Computed values

Compound, Symmetry, Case, experimental value, Theory, Remark, Result
tungsten molybdenum nitride (W2MoN3), "P-6m2, #187", -, -, GGA-PBEsol, -, C33 726.2 GPa; C44 109.7 GPa
Sr2ZrPbO6, Pmm2, -, -, GGA-PBEsol, -, crystal density 6.440 g/cm3; mean nearest-neighbour (NN) spacing 2.166 angstrom; unit cell dimension a 4.148 angstrom; b 8.311 angstrom; c 4.260 angstrom; average Pb-site bond length (5 nearest neighbors) 2.108 angstrom
titanium cobalt nickel silicide (TiCo2NiSi2), "Pmn21, #31", -, -, GGA-PBE, -, computed energy gap 0.00 eV
Al4P2AsSb, "Pmm2, #25", +1.5% [100] uniaxial strain, -, GW (G0W0 from PBE), -, computed energy gap 1.40 eV
TiMoCo6 intermetallic, "P-6m2, #187", -, -, SevenNet-l3i5 (machine-learned potential), -, mean atomic volume 11.5 Å³/atom
cubic AlLaO3, Pm-3m, -, -, LDA, doubtful, hole effective mass (harmonic mean over directions) 0.830 m_e
hcp Hf, "P63/mmc, #194", -, "a = 3.188, c = 5.044 Å (hcp (A3), 293 K), density = 13.3 g/cm³ (α)", GGA-PBEsol, -, unit cell dimension a 3.157 angstrom; c 4.989 angstrom; crystal density 13.77 g/cm3; mean nearest-neighbour (NN) spacing 3.089 angstrom; minimum first-shell coordination distance d_min of Hf 3.089 angstrom; largest Hf–ligand distance in the first coordination shell 3.157 angstrom
KLaNBr, R3m, +1.6% biaxial strain in the (11-20) plane, -, GGA-PBEsol, -, unit cell dimension a 3.928 angstrom; c 22.91 angstrom; crystal density 4.488 g/cm3; mean nearest-neighbour (NN) spacing 2.772 angstrom; minimum first-shell coordination distance d_min of La 2.395 angstrom; largest La–ligand distance in the first coordination shell 2.422 angstrom
CdZnS2, Cm, "+1% uniaxial strain along [001], other dimensions held", -, MACE-MPA-0 (machine-learned potential), -, strain energy 0.707 meV/atom; stress along the uniaxial loading direction (positive for tension) 0.980 GPa
barium strontium zirconium oxide (BaSrZr2O6), "Pmm2, #25", (001)-plane biaxial strain: -0.75%, -, GGA-PBEsol, doubtful, hole effective mass (harmonic mean over directions) 1.276 m_e
GaPO4, "I-4, #82", -, GaPO4 (P3121): band gap = 7.1 eV, GGA-PBEsol, -, computed energy gap 4.80 eV
hexagonal BaBr2, "P-62m, #189", -, -, PET-OMAD-S (machine-learned potential), -, C44 14.38 GPa
MgZn5O6, Cm, +2.4% uniaxial strain along [001], -, rigid-ion Morse (force field), -, mean atomic volume 11.8 Å³/atom
cubic perovskite CsCdBr3, Pm-3m, -, "a = 5.33 Å (diffraction); CsCdBr3 (hexagonal, P63/mmc): density = 4.77 g/cm³", r²SCAN, -, crystal density 4.713 g/cm3; mean nearest-neighbour (NN) spacing 3.005 angstrom; unit cell dimension a 5.549 angstrom; average Cd-site bond length (6 nearest neighbors) 2.775 angstrom
Hf4PtZn intermetallic, "C2/m, #12", at the lattice parameters of Hf4PtCd, -, GGA-PBEsol, -, DOS within ~0.2 eV of EF 0.647 states/eV per atom
2H-Ag, -, -, "a = 2.93, c = 4.79 Å (diffraction); Ag (cubic close-packed, Fm-3m): density = 10.5 g/cm³", GGA-PBE, -, unit cell dimension a 2.935 angstrom; c 4.790 angstrom; crystal density 10.03 g/cm3; mean nearest-neighbour (NN) spacing 2.934 angstrom